With PET-MAD-S 1.6 (machine-learned potential), we obtain for NbCuZn (P6̄m2) a mean atomic volume of 14.4 Å³ per atom. Experimentally, ZnTe (P63mc) has a band gap of 2.3 eV (nanostructure, micro-photoluminescence of single nanowires at room temperature). Calculations on wurtzite ZnTe (P63mc) (at 1 GPa) with HSEsol yield a computed smallest direct gap of 2.227 eV. Calculations on Ca2LaSi6 (P6/mmm) with AM05+SOC (remark: doubtful: it includes the strain energy of another functional's geometry) yield a heat of formation of -0.47 eV/atom. With PET-OMat-S (machine-learned potential), we obtain for HgMg₃SeTe₃ (P3m1) a bulk modulus B0 of 36 GPa. Calculations on Ba₃Mg₂Cu₂As₄ (P3̄m1) with PBE0 yield a computed VBM–CBM gap of 1.52 eV. With GGA-PBEsol, we obtain for NaGeH (P21/m) (remark: without LO-TO splitting) an ω_max(Γ) of 1622 cm⁻¹. Calculations on CdLaLuSiO₆ (R3) with r²SCAN yield a total (electronic + ionic) dielectric constant of 18.5. Calculations on N₃SO₂F (Cc) with r2SCAN+D3(BJ) yield a min. optical phonon freq. at Γ (imag. as negative) of 47.93 cm⁻¹. With HSE06, we obtain for PdPt₃ (I4/mmm) a density of states N(E) averaged over approximately EF ± 0.2 eV of 1.155 states/eV per atom and a Fermi-surface average of vF of 3.716 10⁵ m/s. With LDA (VWN), we obtain for Sn₃InN (Pm3̄m) a density of states N(E) averaged over approximately EF ± 0.2 eV of 0.489 states/eV per atom. With HISS, we obtain for Ba₃SrSi₂S₈ (C2) a mean atomic volume of 27.5 Å³ per atom. Calculations on Sc₂PdAg (P4/mmm) with HSE06 yield a min. optical phonon freq. at Γ (imag. as negative) of 89.11 cm⁻¹. Calculations on CsRb3S2 (P-4m2) with WC yield a mh* (harmonic average over directions) of 2.123 m_e, a Hill shear modulus of 7.38 GPa, an isotropic Young's modulus in the Voigt–Reuss–Hill (VRH) scheme of 19.32 GPa, a C11 of 26.31 GPa and a C12 of 14.11 GPa. With HSE06+D3(BJ), we obtain for In2Ga2Se2STe (Cm) a conduction-band effective mass of 0.16 m_e. Calculations on Cd₅PbSe₆ (C2/m) with r²SCAN yield a mean atomic volume of 24.0 Å³ per atom. As measured, SrTiO3 (Pm-3m) has a formation enthalpy of -398.9 kcal/mol, or -3.46 eV/atom. Calculations on SrTiO3 (R-3c) with r²SCAN yield a heat of formation of -3.50 eV/atom. With MS0, we obtain for Cs₂LiAg₃F₆ (C2) (remark: doubtful: it includes the strain energy of another functional's geometry) a heat of formation of -1.84 eV/atom. With optB88-vdW, we obtain for BaRh2GaAs (I4mm) (-1% biaxial strain in the (100) plane) a density of states N(E) averaged over approximately EF ± 0.2 eV of 0.324 states/eV per atom, a total energy per atom referenced to zero strain of 1.613 meV atom⁻¹ and an average in-plane normal stress (+ tensile, − compressive) of -1.129 GPa. With r2SCAN+SOC, we obtain for SrLaN₄ (C2) a density of states N(E) averaged over approximately EF ± 0.2 eV of 0.502 states/eV per atom. Calculations on NiCuAl₂ (P4/mmm) (in the NiPtAl₂ lattice) with AM05 yield a total magnetic moment per atom of 0.00 Bohr magnetons per atom. Calculations on ZrMnCoGe (F4̄3m) ((001)-plane biaxial strain: +3%) with GGA-PBEsol yield a mean atomic volume of 13.8 Å³ per atom. With GGA-PBEsol, we obtain for ZnHg3SeTe3 (R3m) a C44 of 13.63 GPa, a Poisson's ratio (Voigt–Reuss–Hill average) of 0.349, a polycrystalline longitudinal elastic wave velocity vl of 2.968 km/s, an aggregate shear-wave velocity VS of 1.430 km/s and a ΘD (elastic) of 151.7 K. Calculations on NiIn₂ (P4/mmm) with GGA-PBEsol yield a ΘD (elastic) of 278.6 K. Measurements on Si (Ia-3) at ambient pressure find a volume of 18.26 Å³/atom (diffraction). Calculations on Si (Ia-3) (at 3 GPa) with r²SCAN yield a mean atomic volume of 17.8 Å³ per atom.